Zr6AgIn (Pm-3); HSE12; computed band gap: 0.00 eV
1T-hafnium(IV) selenide (P-3m1); HSE06; computed band gap: 1.17 eV [expt.: band gap = 1.1 eV]
Ba2HfS2Se2 (I4/mmm); PBEsol; computed band gap: 0.49 eV
SrBiAsO6 (P312); DSH; computed band gap: 4.90 eV
Ga7AlN8 (R3m); r2SCANh; computed band gap: 3.07 eV
β-cristobalite silicon(IV) oxide (I-42d), +2% strain along [110], no Poisson relaxation; PBEsol; computed band gap: 5.71 eV [expt.: unstrained SiO2 (quartz, P3121): band gap = 9.0 eV (approximate)]
Sr3Ti2ZrO9 (P-3m1), -2.4% biaxial strain in the (0001) plane; r2SCAN+D3(BJ)-ATM; computed band gap: 2.63 eV
BaLa2S4 (Fd-3m); PBEsol+D3; computed band gap: 2.32 eV
Ag2TaNb5O16 (P1); r2SCANh; computed band gap: 2.75 eV
ZnSn4SeTe4 (I4mm); HSE06; computed band gap: 0.00 eV
CsCl2 (I4/mmm), -1.5% strain along [100], no Poisson relaxation; r2SCANh; computed band gap: 3.25 eV
SrCaCdTeO6 (Cm); PBEsol; computed band gap: 1.75 eV
WNbSi4 (P4/nmm); HSE03; computed band gap: 0.00 eV
Ge2Sb2O (Cmc21); vdW-DF3-opt2 (remark: doubtful: it relaxed to a cell whose proportions differ from the given one's by over 8%); computed band gap: 0.00 eV
CdI2-type hafnium(IV) sulfide, at a pressure of 4 GPa; HSE06+D3; computed band gap: 1.39 eV [expt.: HfS2 (1T, CdI2-type, P-3m1) at ambient pressure: band gap = 1.99 eV (300 K, optical absorption)]
NbTaCo (Imma), at the lattice parameters of NbTaV; LDA; computed band gap: 0.00 eV
BaB2SnO6 (R-3), -1% biaxial strain in the (0001) plane; HISS+SOC; computed band gap: 6.77 eV
VRu3 (Pm-3m); TM; computed band gap: 0.00 eV
Sr3Zn3BiAs2H3 (R3), at 5 GPa; DD-r2SCANH; computed band gap: 2.00 eV
ordered In0.4Al0.6N (R-3m), at a pressure of 2.5 GPa; HSE06; computed band gap: 3.64 eV
ordered AgI0.25Cl0.75 (Pm-3m); r2SCAN; computed band gap: 1.16 eV
ilmenite cadmium metastannate (R-3), +1.5% [11-20] uniaxial strain; evGW0@r2SCAN; computed band gap: 2.61 eV [expt.: unstrained CdSnO3 (ilmenite, R-3): band gap = 3.07 eV]
ordered AlP0.6As0.4 (Cm), at a pressure of 2 GPa; HSE06; computed band gap: 2.06 eV
kyawthuite (SbBiO4); GW (G₀W₀@PBEsol); computed band gap: 3.81 eV
Sc5BN6 (P2/m); LDA (remark: doubtful: the gap is so narrow that the bands may be crossed or inverted); computed band gap: 0.06 eV
Sr5MgS6 (C2/m), +2.4% strain along [010], no Poisson relaxation; HSE06; computed band gap: 3.53 eV
Rb4HCl2Br (P2/m); B1WC; computed band gap: 4.63 eV
Fr2AgGaF6 (Fm-3m), +1.5% biaxial strain parallel to (111), zero out-of-plane strain; HSE06; computed band gap: 4.86 eV
InBNP (R3m), at 5 GPa; HSE06; computed band gap: 1.02 eV
tin monophosphide (SnP) (R3m); v2-sregTM; computed band gap: 0.00 eV
GaB4P4Sb (Imm2); r2SCAN+SOC; computed band gap: 0.00 eV
TaRhSn (F-43m); PBEsol0; computed band gap: 2.36 eV